DFT results

As measured, MnBaSb2 (I4/mmm) has an ordered moment of 3.95 μB (for Mn, at 4 K, by neutron diffraction, on a single crystal). When tetragonal MnBaSb2 (I4/mmm, no. 139) (at 4 GPa) is calculated with PBEsol, the largest spin moment on one atom is 3.474 μB.
We ran PBEsol on monoclinic MnCdSeTe (Cm, no. 8) (-0.75% uniaxial strain along [100]) and found that its largest spin moment on one atom is 3.940 μB, its energy relative to the unstrained cell is 0.171 meV/atom and its uniaxial stress, positive in tension is -0.255 GPa.
When A-gadolinia is calculated with PBEsol+U, the largest spin moment on one atom is 6.996 μB.
When tetragonal MnAg3O3 (P42/mnm, no. 136) is calculated with PBE+U, the largest spin moment on one atom is 3.820 μB.
When tetragonal Fe4Mn8Gd (I4/mmm, no. 139) is calculated with PBE+U, the largest spin moment on one atom is 6.990 μB.
We ran PBE on tetragonal HgMn2Te3 (I-4m2, no. 119) (spins alternating (110) planes) and found that its largest spin moment on one atom is 4.024 μB.
When tetragonal Ga8CoZr2 (P4/mmm, no. 123) is calculated with PBE, the largest spin moment on one atom is 0.000 μB.
We ran r2SCAN on orthorhombic Fe3Cr3Na4O12 (F222, no. 22) and found that its largest spin moment on one atom is 3.920 μB.
We ran r2SCAN on orthorhombic VZnK2O4 (Cmc21, no. 36) and found that its largest spin moment on one atom is 0.940 μB.
We ran r2SCAN on hexagonal ZnNi2Cs3F9 (P63/mmc, no. 194) and found that its largest spin moment on one atom is 1.760 μB.
When rhombohedral TiNiCl6 (R3, no. 146) (+3% biaxial strain in the (0001) plane, other dimensions held) is calculated with revPBE, the largest spin moment on one atom is 1.439 μB.
We ran HSE06 on Hf2TiWO8 (Pmmm) (+2.4% uniaxial strain along [100]) and found that its largest spin moment on one atom is 1.703 μB.
When thortveitite-type cadmium pyrovanadate is calculated with PBE+U, the largest spin moment on one atom is 0.000 μB.
When Ag2CoAl (P3m1) is calculated with LDA (VWN) (remark: doubtful), the largest spin moment on one atom is 0.992 μB.
We ran HSE06 on MgNiTi2O6 (R3) and found that its largest spin moment on one atom is 1.704 μB.
We ran LDA on a sheet of NdLaTe6 and found that its largest spin moment on one atom is 3.513 μB.
We ran PBE+U on tetragonal VCa2Si2O8 (P4bm, no. 100) and found that its largest spin moment on one atom is 1.040 μB.
We ran PBEsol on KNaFeF4 (I4mm) (+2% uniaxial strain along [001]) and found that its largest spin moment on one atom is 3.252 μB, its energy relative to the unstrained cell is 1.276 meV/atom and its uniaxial stress, positive in tension is 1.336 GPa.
When monoclinic MnCl2 (manganese chloride) (C2/m, no. 12) is calculated with LDA (VWN)+U, the largest spin moment on one atom is 4.601 μB.
When cubic Mn2CaSrO6 (Fm-3m, no. 225) (on the lattice of SrCaTi2O6) is calculated with PBE, the largest spin moment on one atom is 2.565 μB.
We ran PBE on monoclinic Al10Ga2Mn2Tc (Cm, no. 8) and found that its largest spin moment on one atom is 0.820 μB.
When hexagonal MnV2GeP (P63/mmc, no. 194) is calculated with PBE, the largest spin moment on one atom is 0.740 μB.
When unstrained SnCe2S5 (Pbam) is measured, the ordered moment is 1.15 μB (for Ce, in the basal plane, 1.8 K, SQUID magnetometry). When orthorhombic SnCe2S5 (Pbam, no. 55) (+1% biaxial strain in the (100) plane, other dimensions held) is calculated with LDA, the largest spin moment on one atom is 0.626 μB, the energy relative to the unstrained cell is 2.233 meV/atom and the mean in-plane stress, positive in tension is 1.966 GPa.
We ran LDA on cubic Hf4Cu3SnO12 (Im-3, no. 204) and found that its largest spin moment on one atom is 0.538 μB.
We ran r2SCAN on monoclinic MnAgP2O7 (P21, no. 4) and found that its largest spin moment on one atom is 3.820 μB.
We ran r2SCAN on orthorhombic TiMnRbF7 (Cmcm, no. 63) and found that its largest spin moment on one atom is 4.620 μB.
When TaVS5 (Pm) (at 0.5 GPa) is calculated with LDA (remark: doubtful), the largest spin moment on one atom is 0.001 μB.
We ran PBE on tetragonal CoSr2LiN2 (P42/mnm, no. 136) (spins ferromagnetic) and found that its largest spin moment on one atom is 1.532 μB.
Measurements on Sn2Co3S2 (R-3m) find an ordered moment of 0.33 μB (rhombohedral shandite, single crystal, for Co, 10 K, SQUID hysteresis loop). When shandite-type Sn2Co3S2 is calculated with PBE, the largest spin moment on one atom is 0.280 μB.
When triclinic VFeBiO5 (P-1, no. 2) is calculated with r2SCAN, the largest spin moment on one atom is 3.670 μB.
We ran PBE on cubic Ga2Co21C6 (Fm-3m, no. 225) and found that its largest spin moment on one atom is 1.640 μB.
We ran PBE+U on orthorhombic AlEu3P3 (Cmce, no. 64) and found that its largest spin moment on one atom is 6.730 μB.